Within revPBE, NaCl-type YbS is found to have a length of lattice vector a of 5.648 angstrom. When YbS (Fm-3m) is measured, a = 5.694 Å.
Within revTPSS, K3Cr2P3S12 (P21/c) (remark: it relaxed far from the starting structure) is found to have a length of lattice vector a of 10.038 angstrom, a unit-cell edge length b of 12.800 angstrom, a c lattice constant of 19.446 angstrom and an angle between the a and c axes of 113.54 degrees.
A15 Mo3Al (Pm-3n) was studied in optB88-vdW, where its length of lattice vector a equals 4.967 angstrom. In experiments on Mo3Al (Pm-3n), a = 4.95 Å (A15).
Within HSE06+D3, YGa₂ (No. 191) is found to have a length of lattice vector a of 4.140 angstrom and a c lattice constant of 4.030 angstrom. Experiment gives YGa2 (P6/mmm) a = 4.211, c = 4.112 Å (diffraction).
Cs2Hg3I8 (Cm) was studied in rVV10, where its length of lattice vector a equals 7.409 angstrom, its unit-cell edge length b equals 21.980 angstrom, its c lattice constant equals 7.678 angstrom and its angle between the a and c axes equals 110.60 degrees.
scheelite-type SrMoO₄ (No. 88) was studied in revTPSS, where its length of lattice vector a equals 5.426 angstrom and its c lattice constant equals 12.002 angstrom. Experiment gives it a = 5.38, c = 11.97 Å (scheelite type).
Within r2SCAN0, BaGa₂Ge₂O₈ (No. 14) is found to have a length of lattice vector a of 8.753 angstrom, a unit-cell edge length b of 9.901 angstrom, a c lattice constant of 9.343 angstrom and an angle between the a and c axes of 90.35 degrees.
Within MS2, D024 ZrPd₃ is found to have a length of lattice vector a of 5.620 angstrom and a c lattice constant of 9.225 angstrom. Experiment gives it a = 5.612, c = 9.232 Å (D0_24).
monoclinic CuF₂ was studied in vdW-DF-cx, where its length of lattice vector a equals 3.332 angstrom, its unit-cell edge length b equals 4.566 angstrom, its c lattice constant equals 5.329 angstrom and its angle between the a and c axes equals 120.18 degrees. In experiments on it, a = 3.294, b = 4.568, c = 5.358 Å (4.2 K, neutron powder diffraction, on the paper's own axes).
Within LDA, ScCu₂ (No. 139) is found to have a length of lattice vector a of 3.212 angstrom and a c lattice constant of 8.117 angstrom.
Within rVV10, L21 Mn₂VGa is found to have a length of lattice vector a of 5.834 angstrom. In the lab, Mn2VGa (Fm-3m) shows a = 5.895 Å (polycrystal, 295 K, neutron diffraction).
Within vdW-DF3-opt2, orthorhombic BaZn₂As₂ is found to have a length of lattice vector a of 9.967 angstrom, a unit-cell edge length b of 4.247 angstrom and a c lattice constant of 10.875 angstrom. Experiment gives it a = 10.01, b = 4.246, c = 10.91 Å (diffraction, on the paper's own axes).
Within revPBE, ZnB₁₂O₁₄(OH)₁₀ (No. 14) is found to have a length of lattice vector a of 11.945 angstrom, a unit-cell edge length b of 8.797 angstrom, a c lattice constant of 8.904 angstrom and an angle between the a and c axes of 101.78 degrees.
Within MS2, monoclinic perovskite BiMnO₃ (No. 15) is found to have a length of lattice vector a of 9.538 angstrom, a unit-cell edge length b of 5.593 angstrom, a c lattice constant of 9.843 angstrom and an angle between the a and c axes of 110.89 degrees. Experiment gives it a = 9.541, b = 5.613, c = 9.863 Å (polycrystal, 300 K, neutron powder diffraction, on the paper's own axes).
Cs₂HgSn₃S₈ (No. 19) was studied in HSE06, where its length of lattice vector a equals 7.869 angstrom, its unit-cell edge length b equals 13.431 angstrom and its c lattice constant equals 18.136 angstrom. In the lab, it shows a = 7.667, b = 12.341, c = 17.901 Å (293 K, diffraction, on the paper's own axes).
Ga₄SnS₇ (No. 7) was studied in PBE, where its length of lattice vector a equals 7.385 angstrom, its unit-cell edge length b equals 6.507 angstrom and its angle between the a and c axes equals 106.06 degrees. Experiment gives Ga4SnS7 (Pc) a = 7.269, b = 6.361, c = 12.408 Å (293 K, X-ray diffraction, on the paper's own axes).
Within B3LYP, Nd₁₀OSe₁₄ (No. 142) is found to have a length of lattice vector a of 15.961 angstrom and a c lattice constant of 21.124 angstrom. Measurements on it find a = 15.598, c = 20.629 Å (293 K, diffraction).
Within rev-vdW-DF2, B2 LuIr is found to have a length of lattice vector a of 3.336 angstrom. As measured, LuIr (Pm-3m) has a = 3.33 Å (CsCl type).
Within revPBE, α-Ti (No. 194) is found to have a length of lattice vector a of 2.959 angstrom and a c lattice constant of 4.684 angstrom. When it is measured, a = 2.95, c = 4.69 Å (hcp, 298 K).
Within PBE0, K2O2 (Cmce) is found to have a length of lattice vector a of 6.718 angstrom, a unit-cell edge length b of 6.981 angstrom and a c lattice constant of 6.486 angstrom. Measurements on K2O2 (Cmce) find a = 6.736, b = 7.001, c = 6.479 Å (diffraction, on the paper's own axes).
Within PBE, B2 ScRh (No. 221) is found to have a length of lattice vector a of 3.229 angstrom. Experimentally, it has a = 3.204 Å (CsCl type).
Within HSEsol, MgNb₂O₆ (No. 60) is found to have a length of lattice vector a of 14.116 angstrom, a unit-cell edge length b of 5.653 angstrom and a c lattice constant of 4.985 angstrom. In the lab, it shows a = 14.188, b = 5.7, c = 5.033 Å (diffraction, on the paper's own axes).
Within PBE+D3, tetragonal BiOI (No. 129) is found to have a length of lattice vector a of 4.000 angstrom and a c lattice constant of 9.142 angstrom. When BiOI (P4/nmm) is measured, a = 3.99, c = 9.21 Å (powder, 295 K, X-ray diffraction).
CoPdO₂ delafossite was studied in BEEF-vdW, where its length of lattice vector a equals 2.886 angstrom and its c lattice constant equals 17.988 angstrom. Measurements on CoPdO2 (R-3m) find a = 2.83, c = 17.743 Å (delafossite).